Computed values

formula	space group	system	functional	remark	computed minimum direct band gap [eV]	experiment
ordered Mg0.5Cd0.5Te	No. 160	-	PBEsol	-	1.275	-
Zn6S3Se2Te	R3m	-	HSE06	-	1.270	-
ilmenite-type zinc metasilicate	-	-	PBEsol	-	4.122	-
Ba2AlBiO6	Fm-3m	-	HSE06	-	1.490	-
Ti2LaCsO6	No. 12	-	HSE06	-	5.103	-
AuRbS	No. 63	using the KAuS cell parameters	GW (G0W0@r²SCAN)	-	3.511	-
Th2NAsO	No. 156	+0.5% biaxial strain parallel to (0001)	PBE0	-	2.443	-
IrKS2	No. 164	-	PBEsol	-	1.361	-
α-cristobalite silica	No. 92	+1% biaxial strain parallel to (100)	EV93	-	5.831	unstrained SiO2 (P42/mnm): optical gap = 8.75 eV (single crystal, 290 K, optical absorption threshold)
Sr4GeTeI2	No. 10	ε_[100] = +1.5%, uniaxial	r2SCAN	-	0.389	-
AlSi3C3N	No. 6	-	r2SCAN	-	3.760	-
NaRhSe2	R-3m	-	HSE06	-	1.841	-
ordered Na1.5Li0.5SrO2	No. 8	+2% biaxial strain parallel to (100)	HSE06	-	4.355	-
ordered NaGaSe0.5Te1.5	No. 5	-	r²SCAN+D3(BJ)+SOC	-	1.992	-
ordered In0.25Ga0.75P0.75Sb0.25	No. 160	-	r²SCANh	-	0.487	-
InBaGeH	No. 156	-	SCAN	-	0.278	-
ordered AlP0.25As0.5Sb0.25	No. 25	-	PBE0	-	2.087	-
Cs3NaMoWO8	P3m1	-	LDA	-	4.768	-
Bi4Se3O4	No. 38	-	HSE06	-	1.604	-
ordered SrBr0.75Cl1.25	No. 6	under +3.6% shear between [100] and [010]	DSH	-	8.043	-
BaAg2SiTe3Se	Cm	-	LDA	doubtful: the gap is so narrow that the bands may be crossed or inverted	0.172	-
rocksalt cadmium sulfide	No. 225	ε_[110] = -0.5%, uniaxial	GW (G0W0@r²SCAN)	-	2.751	unstrained CdS (P63mc): band gap = 2.42 eV
sulfuryl chloride (SO2Cl2)	No. 43	pressurized to 4 GPa	DD-r²SCANH	-	7.435	-
chalcopyrite MgSiAs2	I-42d	+1.8% shear strain between [001] and [100]	DD-RSH-CAM	-	1.842	unstrained MgSiAs2 (I-42d): band gap = 1.83 eV